Within HSE06 hybrid DFT, monoclinic FeCo$_{2}$Pt$_{3}$ (Cm, no. 8) is found to have a cell volume per atom of 14 Å3/atom.
Within MACE-MPA-0 (machine-learned potential), CsScS2 (P63/mmc) is found to have a cell volume per atom of 26 Å3/atom.
orthorhombic Li$_{2}$Al$_{2}$SeS$_{3}$ (Fmm2, no. 42) (P1 ordered phase, 67% dissimilar pairs) was studied in HSE06 hybrid DFT, where its cell volume per atom equals 20 Å3/atom.
trigonal Sn$_{3}$Ge$_{2}$Si$_{7}$ (P3m1, no. 156) (biaxially strained by +2% in the (11$\bar{2}$0) plane) was studied in MACE-MPA-0 (machine-learned potential), where its cell volume per atom equals 25 Å3/atom.
Within SevenNet-0+D3(BJ) (machine-learned potential), C3H3IO2 (Cmce) (at 2 GPa) is found to have a cell volume per atom of 12 Å3/atom. As measured, C3H3IO2 (Cmce) at ambient pressure has a volume of 13.97 Å³/atom (213 K, diffraction).
Within TM, orthorhombic CrNi$_{3}$ (Pmmm, no. 47) (remark: doubtful) is found to have a cell volume per atom of 11 Å3/atom.
monoclinic Ag$_{2}$BiAlSe$_{4}$ (C2/m, no. 12) was studied in r2SCAN meta-GGA, where its cell volume per atom equals 22 Å3/atom.
orthorhombic Fe$_{4}$Si$_{3}$Ge$_{3}$ (C222, no. 21) (uniaxial strain ε = +0.75% along [001]) was studied in GGA-PBEsol, where its cell volume per atom equals 13 Å3/atom.
BaAu2HfSe4 (I222) was studied in PET-OMAD-S (machine-learned potential), where its cell volume per atom equals 27 Å3/atom.
Within r2SCAN meta-GGA, orthorhombic Ta$_{2}$Nb$_{2}$Ni$_{5}$ (Immm, no. 71) is found to have a cell volume per atom of 14 Å3/atom.
Within vdW-DF2, In2Ni3As (R-3m) is found to have a cell volume per atom of 17 Å3/atom.
Within r2SCAN+rVV10, silicon-VII is found to have a cell volume per atom of 14 Å3/atom. Experiment gives Si (Fd-3m) a volume of 20.02 Å³/atom (diffraction).
Within GFN1-xTB (tight binding), tetragonal TaPt$_{8}$ (I4/mmm, no. 139) is found to have a cell volume per atom of 17 Å3/atom.
Within HSE06 hybrid DFT, tetragonal GdLa$_{3}$O (P4/mmm, no. 123) is found to have a cell volume per atom of 28 Å3/atom.
tetragonal Ti$_{8}$Co$_{7}$Ir (I4/mmm, no. 139) (at 8 gigapascals) was studied in GGA-PBEsol, where its cell volume per atom equals 12 Å3/atom.
Ge3Sn4C3 (R3m) was studied in r2SCAN meta-GGA, where its cell volume per atom equals 19 Å3/atom.
trigonal Y$_{3}$PtZn$_{2}$ (P$\bar{3}$m1, no. 164) was studied in vdW-DF, where its cell volume per atom equals 23 Å3/atom.
tetragonal CoPtO$_{4}$ (I4$_{1}$md, no. 109) (ferromagnetic) was studied in GGA-PBEsol (remark: doubtful), where its cell volume per atom equals 10 Å3/atom.
Within PET-MAD-S 1.6 (machine-learned potential), rhombohedral K$_{2}$Li$_{2}$SrP$_{2}$ (R$\bar{3}$m, no. 166) is found to have a cell volume per atom of 32 Å3/atom.
tetragonal Cr$_{8}$N (P4$_{2}$/mnm, no. 136) was studied in HSE06 hybrid DFT, where its cell volume per atom equals 11 Å3/atom.
Within DFT-LDA, orthorhombic VS$_{2}$ (vanadium disulfide) (Fmm2, no. 42) (remark: doubtful) is found to have a cell volume per atom of 16 Å3/atom.
orthorhombic PbI$_{2}$ (lead iodide) (Pnma, no. 62) was studied in CHGNet 0.3.0 (machine-learned potential), where its cell volume per atom equals 48 Å3/atom. As measured, PbI2 (R-3m) has a volume of 41.84 Å³/atom (diffraction).
Within TPSS, rhombohedral Ag$_{2}$HfTeO$_{6}$ (R3, no. 146) is found to have a cell volume per atom of 14 Å3/atom.
tetragonal LuZrBi (P4/nmm, no. 129) was studied in PBEsol+U, where its cell volume per atom equals 25 Å3/atom.